Simulation summary

B2 TiAu (No. 221)
functional: PBEsol
V/N: 16.8 A^3/atom
experimental value: volume 17.23 Å³/atom (diffraction)

Cs2BaO2 (P-1)
functional: MACE-MPA-0 (machine-learned potential)
V/N: 32.5 A^3/atom